Relaxed structures from a DFT study of Ca on Ga's site in GaP (F-43m)

They can include metastable forms and reference structures, such as a clean host or a free molecule. Learned potentials proposed many of the starting structures, and made any amorphous part.

A periodic cell (CaGa26P27, charge -1), relaxed in r2SCAN with forces of up to 0.13 eV/Å left:
54
Lattice="-8.178 0 8.178 0 8.178 8.178 -8.178 8.178 0" pbc="T T T"
P -4.093 4.093 4.074
P -6.822 6.823 4.064
P -9.547 9.548 4.069
Ga -2.729 2.73 5.443
Ga -5.464 5.46 5.437
Ga -8.191 8.182 5.434
P -6.818 4.081 6.796
P -9.543 6.814 6.809
P -4.089 6.814 6.797
P -12.281 9.546 6.805
P -6.826 9.536 6.811
P -9.546 12.283 6.801
Ga -5.467 2.724 8.187
Ga -8.181 5.44 8.168
Ga -2.785 5.412 8.175
Ga -10.918 8.182 8.163
Ga -5.45 8.177 8.17
Ga -8.19 10.916 8.166
Ca -8.219 16.164 8.25
P -9.553 4.084 9.533
P -12.287 6.819 9.527
P -6.821 6.814 9.529
P -9.541 9.534 9.527
P -4.094 9.552 9.529
P -12.296 12.235 9.515
P -6.825 12.287 9.519
P -14.909 9.65 9.623
P -9.783 14.776 9.756
Ga -8.16 2.735 10.89
Ga -5.455 5.449 10.894
Ga -10.908 5.469 10.884
Ga -13.63 8.223 10.894
Ga -8.179 8.179 10.903
Ga -2.783 8.184 10.932
Ga -10.907 10.902 10.894
Ga -5.468 10.917 10.885
Ga -8.202 13.59 10.941
P -15.003 12.247 12.242
P -9.546 6.816 12.266
P -12.266 9.532 12.257
P -6.821 9.551 12.262
P -9.533 12.234 12.286
P -12.289 15.015 12.274
Ga -8.155 5.428 13.582
Ga -10.909 8.216 13.614
Ga -5.452 8.174 13.611
Ga -13.632 10.898 13.618
Ga -8.213 10.891 13.635
Ga -10.908 13.63 13.618
P -14.847 14.843 14.823
P -9.626 9.617 14.911
P -12.251 12.244 14.986
Ga -10.899 10.903 16.315
Ga -13.599 13.608 16.308

A periodic cell (CaGa26P27, charge +1), relaxed in r2SCAN:
54
Lattice="-8.178 0 8.178 0 8.178 8.178 -8.178 8.178 0" pbc="T T T"
Ga -5.495 2.894 2.69
Ga -2.829 0.299 2.804
Ga -8.252 5.447 2.897
P -4.097 4.185 4.08
P -6.834 6.855 4.111
P -9.535 9.647 4.153
Ga -5.343 0.24 5.325
Ga -2.705 2.895 5.477
Ga -10.869 5.397 5.477
Ga -5.49 5.48 5.475
Ga -8.202 8.205 5.469
P -6.828 4.062 6.815
P -9.542 6.81 6.809
P -4.129 6.859 6.819
P -12.203 9.625 6.805
P -6.842 9.594 6.816
P -9.499 12.453 6.864
Ga -13.482 5.463 8.11
Ga -5.558 2.627 8.186
Ga -8.187 5.431 8.168
Ga -2.912 5.453 8.238
Ga -10.885 8.202 8.154
Ga -5.494 8.214 8.177
Ga -8.191 10.978 8.17
Ca -8.208 15.392 8.197
P -15.095 9.383 9.443
P -9.54 4.065 9.527
P -6.831 6.818 9.52
P -12.246 6.856 9.526
P -9.538 9.585 9.517
P -4.174 9.651 9.514
P -12.357 12.15 9.525
P -6.881 12.448 9.484
P -10.063 14.782 10.051
Ga -8.152 2.648 10.801
Ga -5.502 5.404 10.842
Ga -10.879 5.483 10.866
Ga -13.667 8.229 10.867
Ga -8.174 8.209 10.864
Ga -10.933 10.881 10.916
P -9.538 6.861 12.231
P -6.822 9.626 12.189
P -15.002 12.175 12.187
P -12.239 14.895 12.218
P -12.275 9.498 12.263
P -9.54 12.147 12.341
Ga -8.12 5.467 13.463
Ga -13.62 10.89 13.601
Ga -10.881 8.231 13.656
Ga -8.202 10.805 13.726
P -14.54 14.821 14.526
P -12.207 12.175 14.986
P -9.458 9.385 15.086
Ga -10.817 10.83 16.314

A periodic cell (CaGa26P27, atomic moments summing to 0.6 μB), relaxed in r2SCAN:
54
Lattice="-8.178 0 8.178 0 8.178 8.178 -8.178 8.178 0" pbc="T T T"
Ga -5.476 2.805 2.704
Ga -2.807 0.144 2.783
Ga -8.215 5.418 2.834
P -4.101 4.147 4.074
P -6.83 6.843 4.087
P -9.544 9.602 4.103
Ga -5.392 0.127 5.373
Ga -2.727 2.813 5.45
Ga -8.2 8.201 5.447
Ga -10.9 5.448 5.454
Ga -5.481 5.477 5.458
P -6.825 4.082 6.81
P -9.544 6.824 6.809
P -4.111 6.846 6.806
P -12.249 9.598 6.806
P -6.832 9.569 6.809
P -9.532 12.36 6.825
Ga -13.531 5.426 8.136
Ga -5.518 2.683 8.193
Ga -8.184 5.448 8.17
Ga -2.856 5.426 8.191
Ga -10.907 8.2 8.154
Ga -5.473 8.202 8.176
Ga -8.194 10.942 8.162
Ca -8.193 15.669 8.212
P -9.543 4.086 9.531
P -12.268 6.843 9.524
P -6.824 6.824 9.529
P -15.035 9.496 9.499
P -9.545 9.566 9.522
P -4.125 9.602 9.521
P -12.333 12.202 9.534
P -6.849 12.352 9.507
P -9.943 14.737 9.922
Ga -8.154 2.693 10.837
Ga -10.895 5.482 10.873
Ga -5.469 5.451 10.885
Ga -13.654 8.239 10.877
Ga -8.177 8.202 10.883
Ga -10.92 10.9 10.909
P -9.546 6.846 12.246
P -6.827 9.593 12.232
P -14.998 12.213 12.206
P -12.27 9.524 12.263
P -9.545 12.199 12.324
P -12.27 15 12.257
Ga -8.157 5.436 13.511
Ga -10.887 8.236 13.645
Ga -13.624 10.904 13.611
Ga -8.208 10.853 13.69
P -14.651 14.777 14.633
P -9.504 9.48 15.035
P -12.215 12.207 14.985
Ga -10.844 10.864 16.32

A periodic cell (CaGa26P27, charge -1), relaxed in r2SCAN with forces of up to 0.18 eV/Å left:
54
Lattice="-8.178 0 8.178 0 8.178 8.178 -8.178 8.178 0" pbc="T T T"
Ga -5.438 2.77 2.733
Ga -2.744 0.033 2.77
Ga -8.187 5.44 2.793
P -4.073 4.135 4.101
P -6.804 6.849 4.093
P -9.531 9.581 4.095
Ga -5.403 0.037 5.431
Ga -8.184 2.754 5.48
Ga -2.709 2.768 5.466
Ga -10.89 5.481 5.46
Ga -5.438 5.504 5.469
Ga -8.168 8.214 5.455
P -6.799 4.128 6.82
P -9.525 6.848 6.825
P -4.065 6.852 6.835
P -12.256 9.584 6.825
P -6.801 9.571 6.829
P -9.526 12.313 6.83
Ga -10.874 2.756 8.168
Ga -5.45 2.764 8.203
Ga -13.557 5.439 8.164
Ga -8.163 5.484 8.191
Ga -10.895 8.215 8.182
Ga -5.429 8.217 8.199
Ga -8.162 10.946 8.189
Ga -10.948 13.616 8.213
Ca -8.136 16.094 8.202
P -12.259 6.851 9.546
P -9.532 4.126 9.555
P -6.798 6.85 9.556
P -9.523 9.572 9.551
P -4.065 9.584 9.557
P -14.907 9.669 9.622
P -12.284 12.261 9.552
P -6.801 12.316 9.551
P -9.757 14.806 9.778
Ga -8.153 2.759 10.903
Ga -10.885 5.504 10.911
Ga -8.155 8.218 10.925
Ga -13.614 8.253 10.917
Ga -10.892 10.935 10.921
Ga -13.612 13.659 10.919
P -14.98 12.259 12.245
P -9.518 6.849 12.285
P -12.25 9.568 12.28
P -6.794 9.585 12.286
P -9.523 12.262 12.311
P -12.251 15.037 12.28
Ga -10.889 8.248 13.641
Ga -13.611 10.935 13.638
Ga -16.321 13.612 13.581
P -14.744 14.796 14.762
P -9.587 9.645 14.947
P -12.219 12.262 15.005

A periodic cell (CaGa63P64, charge -1), relaxed in r2SCAN:
128
Lattice="-10.904 0 10.904 0 10.904 10.904 -10.904 10.904 0" pbc="T T T"
Ga -5.448 5.448 0
P -4.089 4.09 4.088
P -6.816 6.818 4.086
P -9.541 9.543 4.082
P -12.268 12.27 4.083
Ga -0.001 5.449 5.448
Ga -8.182 8.184 5.448
Ga -10.906 10.905 5.444
Ga -5.453 0.002 5.452
Ga -10.904 5.446 5.457
Ga -5.452 5.455 5.45
Ga -5.452 10.904 5.452
Ga -13.627 13.629 5.45
P -6.814 4.09 6.813
P -9.539 6.816 6.813
P -4.088 6.817 6.814
P -12.268 9.54 6.812
P -6.817 9.54 6.815
P -14.993 12.27 6.814
P -9.542 12.267 6.812
P -12.268 14.993 6.815
Ga -8.181 5.452 8.179
Ga -2.723 5.455 8.18
Ga -10.905 8.178 8.176
Ga -5.451 8.183 8.18
Ga -13.632 10.904 8.175
Ga -8.179 10.907 8.177
Ga -16.357 13.629 8.18
Ga -10.903 13.631 8.177
P -9.539 4.087 9.537
P -12.267 6.814 9.541
P -6.815 6.815 9.537
P -14.994 9.542 9.539
P -9.541 9.54 9.54
P -4.084 9.541 9.539
P -17.723 12.269 9.538
P -12.268 12.266 9.54
P -6.813 12.267 9.541
P -14.992 14.994 9.537
P -9.541 14.996 9.54
P -12.267 17.726 9.539
Ga -10.904 5.445 10.903
Ga -5.457 5.447 10.903
Ga -13.631 8.178 10.902
Ga -8.176 8.177 10.904
Ga -16.363 10.905 10.902
Ga -10.904 10.904 10.903
Ga -5.444 10.905 10.904
Ga -13.631 13.632 10.903
Ga -8.179 13.631 10.901
Ga -19.055 13.661 10.922
Ga -10.905 16.363 10.903
Ga -13.673 19.042 10.921
Ca -10.91 21.735 10.925
P -12.27 4.086 12.268
P -14.993 6.816 12.268
P -9.542 6.814 12.265
P -17.726 9.542 12.265
P -12.267 9.54 12.266
P -6.814 9.541 12.266
P -14.994 12.267 12.265
P -9.54 12.266 12.267
P -4.085 12.271 12.268
P -17.698 15.014 12.266
P -12.268 14.995 12.267
P -6.817 14.992 12.267
P -15.027 17.685 12.265
P -9.541 17.727 12.264
P -20.3 12.422 12.409
P -12.462 20.26 12.457
Ga -13.627 5.452 13.626
Ga -8.177 5.452 13.63
Ga -16.359 8.184 13.623
Ga -10.903 8.178 13.631
Ga -13.631 10.905 13.629
Ga -8.176 10.904 13.631
Ga -16.358 13.631 13.63
Ga -10.905 13.632 13.629
Ga -5.452 13.629 13.626
Ga -13.634 16.358 13.633
Ga -8.182 16.36 13.624
Ga -16.357 19.079 13.631
Ga -19.054 10.935 13.656
Ga -21.786 13.662 13.656
Ga -10.925 19.043 13.67
Ga -13.673 21.794 13.671
P -12.27 6.816 14.992
P -14.993 9.54 14.991
P -9.541 9.542 14.993
P -17.693 12.268 15.018
P -12.266 12.267 14.992
P -6.816 12.271 14.992
P -20.444 15.016 15.015
P -14.993 14.99 14.993
P -9.539 14.994 14.991
P -17.72 17.718 14.992
P -12.265 17.685 15.026
P -15.024 20.445 15.023
Ga -13.627 8.184 16.356
Ga -8.177 8.176 16.354
Ga -10.904 10.905 16.362
Ga -19.08 13.632 16.354
Ga -13.631 13.631 16.357
Ga -8.181 13.629 16.356
Ga -16.355 16.356 16.354
Ga -13.633 19.078 16.355
P -12.268 9.541 17.723
P -15.017 12.268 17.695
P -9.539 12.269 17.721
P -17.718 14.992 17.717
P -12.267 15.012 17.699
P -20.445 17.687 17.686
P -14.993 17.717 17.72
P -17.691 20.445 17.689
Ga -21.786 19.047 19.041
Ga -19.044 21.793 19.042
Ga -13.655 10.934 19.055
Ga -16.355 13.632 19.079
Ga -10.925 13.657 19.056
Ga -19.079 16.357 19.078
Ga -13.631 16.355 19.08
Ga -16.356 19.08 19.08
P -12.403 12.412 20.307
P -20.271 20.279 20.266
P -15.015 15.014 20.443
P -17.687 17.686 20.444
Ga -13.656 13.659 21.783
Ga -19.044 19.048 21.781

A periodic cell (CaGa63P64, charge +1), relaxed in r2SCAN:
128
Lattice="-10.904 0 10.904 0 10.904 10.904 -10.904 10.904 0" pbc="T T T"
Ga -5.457 2.742 2.722
Ga -8.175 5.47 2.723
Ga -2.799 0.085 2.797
Ga -10.911 8.139 2.805
P -4.088 4.094 4.087
P -6.812 6.825 4.089
P -9.534 9.552 4.087
P -12.255 12.289 4.099
Ga -8.173 2.746 5.44
Ga -5.449 5.461 5.449
Ga -10.903 10.909 5.45
Ga -5.455 0.026 5.453
Ga -2.723 2.741 5.455
Ga -10.895 5.428 5.478
Ga -13.625 8.186 5.46
Ga -8.18 8.184 5.451
Ga -5.451 10.901 5.45
P -6.811 4.099 6.811
P -9.539 6.814 6.815
P -4.089 6.825 6.812
P -12.264 9.545 6.815
P -6.816 9.538 6.814
P -14.991 12.272 6.809
P -9.54 12.267 6.815
P -12.266 15.002 6.816
Ga -8.102 0.094 8.101
Ga -5.439 2.747 8.171
Ga -13.625 5.455 8.18
Ga -8.181 5.455 8.18
Ga -2.722 5.47 8.174
Ga -16.342 8.188 8.175
Ga -10.902 8.181 8.177
Ga -5.453 8.184 8.178
Ga -13.629 10.91 8.174
Ga -8.176 10.906 8.175
Ga -10.904 13.636 8.173
P -9.541 4.087 9.54
P -12.264 6.817 9.541
P -6.816 6.814 9.538
P -14.988 9.546 9.54
P -9.54 9.542 9.54
P -4.089 9.553 9.531
P -17.698 12.295 9.546
P -12.267 12.272 9.54
P -6.816 12.268 9.539
P -14.983 15.003 9.536
P -9.54 14.997 9.538
P -12.253 17.747 9.541
Ga -16.324 5.426 10.907
Ga -5.478 5.429 10.893
Ga -10.904 5.45 10.904
Ga -18.991 8.141 10.884
Ga -2.806 8.142 10.907
Ga -13.629 8.18 10.903
Ga -8.177 8.181 10.901
Ga -16.353 10.91 10.901
Ga -10.904 10.91 10.902
Ga -5.451 10.909 10.902
Ga -19.093 13.64 10.927
Ga -13.632 13.637 10.903
Ga -8.175 13.636 10.903
Ga -10.901 16.367 10.9
Ca -10.899 21.321 10.906
P -12.265 4.081 12.264
P -14.99 6.812 12.265
P -9.541 6.817 12.264
P -17.712 9.549 12.269
P -12.265 9.542 12.264
P -6.816 9.545 12.263
P -20.408 12.294 12.288
P -14.991 12.269 12.267
P -9.541 12.272 12.266
P -4.102 12.29 12.255
P -17.719 14.99 12.27
P -12.265 15 12.263
P -6.818 15.003 12.264
P -15.044 17.666 12.274
P -9.542 17.746 12.254
P -12.6 20.195 12.597
Ga -13.624 5.453 13.623
Ga -8.179 5.456 13.625
Ga -16.352 8.182 13.627
Ga -10.904 8.18 13.628
Ga -5.461 8.186 13.623
Ga -13.63 10.906 13.629
Ga -8.175 10.91 13.628
Ga -19.073 10.956 13.627
Ga -21.774 13.631 13.606
Ga -16.361 13.631 13.63
Ga -10.904 13.637 13.631
Ga -13.635 16.353 13.634
P -12.266 6.812 14.989
P -14.991 9.539 14.99
P -9.54 9.546 14.987
P -17.7 12.259 15.007
P -12.267 12.269 14.989
P -6.811 12.273 14.991
P -20.438 14.984 14.984
P -14.994 14.983 14.994
P -9.537 15.003 14.983
P -17.717 17.715 14.987
P -12.275 17.665 15.045
P -15.025 20.438 15.024
Ga -10.907 5.426 16.322
Ga -8.176 8.188 16.341
Ga -19.079 13.627 16.348
Ga -13.628 8.182 16.351
Ga -10.902 10.91 16.352
Ga -13.63 13.631 16.36
Ga -16.355 16.358 16.354
P -12.27 9.55 17.711
P -15.008 12.259 17.7
P -9.547 12.294 17.698
P -17.714 14.98 17.713
P -12.27 14.989 17.721
P -20.428 17.664 17.656
P -14.988 17.714 17.717
P -17.689 20.439 17.688
Ga -10.884 8.142 18.988
Ga -13.628 10.957 19.073
Ga -16.349 13.627 19.079
Ga -10.93 13.636 19.095
Ga -19.073 16.351 19.072
P -20.108 20.202 20.107
P -12.288 12.29 20.412
P -14.985 14.984 20.437
P -17.658 17.664 20.427
Ga -13.607 13.63 21.774

A periodic cell (CaGa63P64, atomic moments summing to 0.6 μB), relaxed in r2SCAN:
128
Lattice="-10.904 0 10.904 0 10.904 10.904 -10.904 10.904 0" pbc="T T T"
Ga -5.428 5.427 0.007
Ga -5.46 2.736 2.725
Ga -8.182 5.461 2.724
Ga -2.796 0.064 2.792
Ga -10.915 8.128 2.802
P -4.091 4.093 4.089
P -6.818 6.82 4.087
P -9.541 9.547 4.09
P -12.263 12.286 4.098
Ga -8.181 2.735 5.448
Ga -0.009 5.427 5.427
Ga -8.179 13.629 5.449
Ga -5.455 0.015 5.453
Ga -2.727 2.736 5.457
Ga -10.897 5.423 5.481
Ga -5.454 5.456 5.452
Ga -13.627 8.177 5.46
Ga -8.183 8.181 5.453
Ga -10.908 10.906 5.452
Ga -5.453 10.902 5.452
P -6.817 4.094 6.815
P -9.541 6.815 6.819
P -4.089 6.819 6.817
P -12.266 9.542 6.818
P -6.819 9.54 6.817
P -14.993 12.273 6.816
P -9.543 12.268 6.816
P -12.269 14.994 6.822
Ga -8.117 0.06 8.113
Ga -5.45 2.735 8.178
Ga -8.186 5.45 8.184
Ga -13.629 5.452 8.181
Ga -2.726 5.459 8.18
Ga -16.351 8.177 8.182
Ga -10.905 8.177 8.18
Ga -5.456 8.18 8.181
Ga -13.632 10.906 8.177
Ga -8.181 10.906 8.179
Ga -10.905 13.63 8.18
Ga -5.451 13.629 8.177
Ga -8.176 16.352 8.174
P -9.543 4.083 9.541
P -12.267 6.814 9.543
P -6.822 6.814 9.54
P -14.993 9.542 9.542
P -9.544 9.542 9.542
P -4.094 9.547 9.537
P -17.712 12.285 9.546
P -12.268 12.267 9.541
P -6.818 12.269 9.54
P -14.988 14.994 9.54
P -9.543 14.998 9.542
P -12.264 17.737 9.545
Ga -10.906 5.446 10.904
Ga -5.481 5.425 10.895
Ga -19.013 8.134 10.893
Ga -2.804 8.13 10.908
Ga -13.63 8.177 10.904
Ga -8.182 8.177 10.903
Ga -16.358 10.907 10.901
Ga -10.906 10.904 10.904
Ga -5.455 10.906 10.905
Ga -19.091 13.635 10.927
Ga -13.629 13.631 10.904
Ga -8.181 13.63 10.903
Ga -10.906 16.363 10.903
Ca -10.912 21.414 10.925
P -12.269 4.084 12.267
P -14.991 6.815 12.268
P -9.544 6.814 12.265
P -17.72 9.547 12.269
P -12.268 9.541 12.266
P -6.82 9.543 12.265
P -20.392 12.322 12.321
P -14.993 12.269 12.266
P -9.543 12.267 12.266
P -4.103 12.287 12.26
P -17.722 14.99 12.27
P -12.268 14.998 12.266
P -6.824 14.996 12.267
P -15.045 17.665 12.269
P -9.548 17.737 12.261
P -12.581 20.192 12.577
Ga -13.626 5.45 13.624
Ga -8.182 5.452 13.627
Ga -16.356 8.182 13.626
Ga -10.906 8.177 13.627
Ga -5.462 8.177 13.625
Ga -19.075 10.946 13.638
Ga -13.63 10.906 13.627
Ga -8.179 10.906 13.63
Ga -21.785 13.636 13.622
Ga -16.36 13.628 13.631
Ga -10.906 13.63 13.627
Ga -13.635 16.352 13.634
P -12.269 6.814 14.989
P -14.991 9.54 14.99
P -9.543 9.541 14.99
P -17.703 12.264 15.011
P -12.268 12.268 14.991
P -6.819 12.273 14.992
P -20.444 14.991 14.992
P -14.996 14.987 14.994
P -9.542 14.995 14.986
P -17.722 17.715 14.992
P -12.271 17.663 15.045
P -15.025 20.437 15.023
Ga -8.183 8.177 16.349
Ga -13.628 8.181 16.354
Ga -10.903 10.906 16.355
Ga -13.633 13.628 16.358
Ga -16.358 16.355 16.356
P -12.272 9.547 17.717
P -15.011 12.264 17.703
P -9.55 12.286 17.709
P -17.719 14.987 17.717
P -12.272 14.988 17.723
P -20.444 17.668 17.671
P -14.994 17.715 17.72
P -17.692 20.439 17.691
Ga -10.896 8.135 19.009
Ga -13.64 10.946 19.074
Ga -10.932 13.631 19.093
P -20.156 20.212 20.152
P -12.319 12.314 20.397
P -14.992 14.99 20.443
P -17.672 17.667 20.443
Ga -13.623 13.633 21.783

A periodic cell (CaGa26P27, charge +1), relaxed in r2SCAN with forces of up to 0.14 eV/Å left:
54
Lattice="-8.178 0 8.178 0 8.178 8.178 -8.178 8.178 0" pbc="T T T"
Ga -2.759 0.552 2.731
Ga -5.516 2.962 2.667
Ga -8.264 5.454 2.942
P -4.091 4.231 4.06
P -6.833 6.895 4.098
P -9.478 9.759 4.167
Ga -5.25 0.181 5.225
Ga -2.699 2.968 5.484
Ga -10.811 5.37 5.459
Ga -5.491 5.507 5.458
Ga -8.19 8.245 5.462
P -12.175 9.618 6.742
P -6.809 4.065 6.791
P -9.521 6.826 6.783
P -4.126 6.895 6.801
P -6.835 9.645 6.807
P -9.494 12.527 6.883
Ga -5.563 2.582 8.126
Ga -10.811 2.733 8.083
Ga -8.162 5.447 8.144
Ga -13.517 5.548 8.063
Ga -10.873 8.215 8.128
Ga -2.969 5.458 8.236
Ga -5.49 8.244 8.157
Ga -8.195 11.017 8.167
Ca -8.325 15.413 8.307
P -15.111 9.414 9.448
P -9.53 4.114 9.508
P -6.803 6.831 9.499
P -12.245 6.89 9.505
P -9.519 9.59 9.492
P -4.195 9.754 9.451
P -12.36 12.101 9.478
P -6.908 12.524 9.469
P -10.279 14.775 10.257
Ga -8.105 2.739 10.792
Ga -5.481 5.376 10.786
Ga -10.869 5.534 10.849
Ga -8.157 8.218 10.844
Ga -13.656 8.262 10.85
Ga -10.915 10.874 10.893
P -11.954 14.806 11.932
P -9.525 6.891 12.225
P -6.766 9.615 12.15
P -14.981 12.253 12.202
P -12.274 9.529 12.256
P -9.496 12.097 12.341
Ga -8.08 5.551 13.495
Ga -10.868 8.262 13.639
Ga -13.608 10.934 13.586
Ga -8.144 10.76 13.722
P -14.62 14.999 14.601
P -12.224 12.251 14.963
P -9.462 9.41 15.093

A periodic cell (CaGa63P64, charge +1), relaxed in r2SCAN with forces of up to 0.12 eV/Å left:
128
Lattice="-10.904 0 10.904 0 10.904 10.904 -10.904 10.904 0" pbc="T T T"
Ga -5.481 2.838 2.706
Ga -8.211 5.521 2.726
Ga -2.785 0.422 2.777
Ga -10.935 8.082 2.912
P -4.09 4.146 4.082
P -6.821 6.847 4.089
P -9.549 9.566 4.092
P -12.201 12.405 4.15
Ga -8.177 2.74 5.453
Ga -2.715 2.837 5.473
Ga -10.851 5.343 5.522
Ga -5.458 5.487 5.457
Ga -13.524 8.081 5.473
Ga -8.185 8.189 5.461
Ga -10.898 10.918 5.464
Ga -5.454 10.905 5.452
Ga -5.598 0.215 5.59
P -6.807 4.097 6.805
P -9.535 6.804 6.815
P -4.089 6.846 6.819
P -12.255 9.538 6.805
P -6.824 9.553 6.82
P -14.941 12.291 6.809
P -9.542 12.294 6.817
P -12.257 15.061 6.853
Ga -8.142 0.03 8.14
Ga -5.458 2.74 8.175
Ga -8.186 5.442 8.182
Ga -13.609 5.459 8.161
Ga -2.726 5.519 8.21
Ga -16.33 8.178 8.181
Ga -10.895 8.172 8.178
Ga -5.464 8.188 8.181
Ga -13.615 10.887 8.185
Ga -8.182 10.921 8.177
Ga -10.904 13.653 8.181
P -9.541 4.075 9.537
P -12.261 6.821 9.535
P -6.819 6.804 9.531
P -14.99 9.548 9.542
P -9.537 9.545 9.531
P -4.098 9.567 9.543
P -17.708 12.275 9.532
P -12.259 12.269 9.53
P -6.823 12.297 9.536
P -14.971 14.981 9.514
P -9.551 15.028 9.545
P -12.259 17.804 9.591
Ga -13.606 2.794 10.822
Ga -5.525 5.343 10.847
Ga -16.346 5.478 10.888
Ga -10.896 5.452 10.892
Ga -2.919 8.084 10.929
Ga -19.056 8.209 10.854
Ga -13.622 8.183 10.9
Ga -8.185 8.17 10.887
Ga -16.358 10.911 10.903
Ga -10.901 10.901 10.898
Ga -5.471 10.92 10.889
Ga -19.126 13.587 10.913
Ga -13.631 13.618 10.897
Ga -8.187 13.656 10.898
Ga -10.918 16.383 10.917
Ca -11.223 21.303 11.23
P -6.811 9.539 12.246
P -4.157 12.405 12.194
P -6.858 15.065 12.25
P -15.081 17.538 12.228
P -12.263 4.108 12.259
P -14.996 6.836 12.26
P -9.539 6.821 12.257
P -12.267 9.549 12.262
P -17.73 9.559 12.264
P -20.461 12.276 12.287
P -14.993 12.269 12.264
P -9.535 12.271 12.254
P -17.752 14.946 12.257
P -12.255 14.975 12.253
P -9.593 17.804 12.257
P -12.972 20.075 12.966
Ga -5.48 8.085 13.519
Ga -10.827 2.795 13.603
Ga -13.615 5.487 13.609
Ga -8.165 5.46 13.606
Ga -16.359 8.203 13.62
Ga -10.905 8.182 13.617
Ga -13.631 10.909 13.629
Ga -8.193 10.884 13.607
Ga -19.085 10.963 13.616
Ga -16.371 13.614 13.629
Ga -10.899 13.619 13.63
Ga -13.638 16.278 13.632
P -14.561 20.168 14.556
P -6.817 12.29 14.931
P -12.265 6.834 14.991
P -14.994 9.549 14.992
P -9.548 9.548 14.985
P -17.716 12.262 15.011
P -12.266 12.269 14.992
P -20.421 15.039 15.004
P -15.007 14.963 15.003
P -9.516 14.983 14.969
P -17.703 17.726 14.984
P -12.231 17.536 15.075
Ga -10.895 5.476 16.343
Ga -8.189 8.177 16.324
Ga -19.076 13.644 16.347
Ga -16.354 16.35 16.349
Ga -13.622 8.201 16.356
Ga -10.905 10.911 16.356
Ga -13.631 13.616 16.368
P -12.267 9.558 17.726
P -15.013 12.263 17.712
P -9.533 12.275 17.705
P -12.259 14.946 17.75
P -17.722 15.004 17.717
P -20.44 17.718 17.698
P -14.988 17.725 17.699
P -17.672 20.425 17.666
Ga -10.858 8.208 19.051
Ga -13.618 10.963 19.081
Ga -16.351 13.645 19.071
Ga -10.917 13.585 19.124
Ga -19.08 16.37 19.075
P -20.333 20.419 20.328
P -15.007 15.038 20.417
P -17.703 17.719 20.435
P -12.289 12.271 20.46

A periodic cell (CaGa26P27, charge +1), relaxed in r2SCAN with forces of up to 0.18 eV/Å left:
54
Lattice="-8.178 0 8.178 0 8.178 8.178 -8.178 8.178 0" pbc="T T T"
Ca -7.981 8.281 0.816
P -9.488 9.483 3.849
P -6.881 6.874 3.867
P -4.119 4.074 3.952
Ga -2.705 2.688 5.222
Ga -5.505 5.485 5.239
Ga -8.191 8.187 5.344
Ga -5.447 10.89 5.503
Ga -2.626 8.141 5.597
Ga -8.217 13.713 5.587
P -6.896 4.162 6.616
P -12.204 9.468 6.598
P -9.547 6.824 6.723
P -4.204 6.758 6.741
P -9.609 12.153 6.741
P -6.858 9.499 6.774
Ga -5.44 2.748 7.664
Ga -2.89 5.299 7.974
Ga -8.201 5.473 8.112
Ga -10.904 8.179 8.109
Ga -8.218 10.858 8.149
Ga -5.511 8.14 8.151
P -9.549 4.108 9.476
P -12.257 6.819 9.479
P -6.853 6.778 9.527
P -9.569 9.504 9.523
P -4.127 9.511 9.466
P -6.851 12.239 9.47
P -9.911 14.627 9.547
P -12.642 11.87 9.734
P -14.268 10.263 9.817
Ga -2.846 8.076 10.809
Ga -5.506 10.857 10.822
Ga -8.283 13.517 10.822
Ga -8.12 2.945 10.919
Ga -10.889 5.478 10.861
Ga -8.213 8.144 10.902
Ga -13.418 8.237 10.94
Ga -5.565 5.449 10.98
Ga -10.89 10.792 10.984
P -6.849 9.515 12.234
P -9.556 6.795 12.297
P -9.567 12.214 12.274
P -12.315 14.959 12.262
P -12.181 9.484 12.44
P -15.043 12.324 12.436
Ga -5.542 8.095 13.587
Ga -8.268 10.801 13.62
Ga -10.935 13.601 13.605
P -12.258 12.26 15.01
P -9.454 9.481 15.118
P -15.015 15.056 15.072
Ga -10.893 10.861 16.295
Ga -13.66 13.629 16.292
